First-principles data

[rVV10] GeBi4Te7 in P-3m1, trigonal, at p = 4 GPa: calculated band-gap energy = 0.3 eV; vs measured: GeBi4Te7 (P-3m1) at ambient pressure: band gap 0.21 eV (powder, temperature dependence of resistivity in the intrinsic region)
[rev-vdW-DF2] AgInClBr in Amm2, orthorhombic, under uniaxial strain of -1% in the [100] direction: direction-averaged hole mass mh (harmonic mean) = 0.794 m0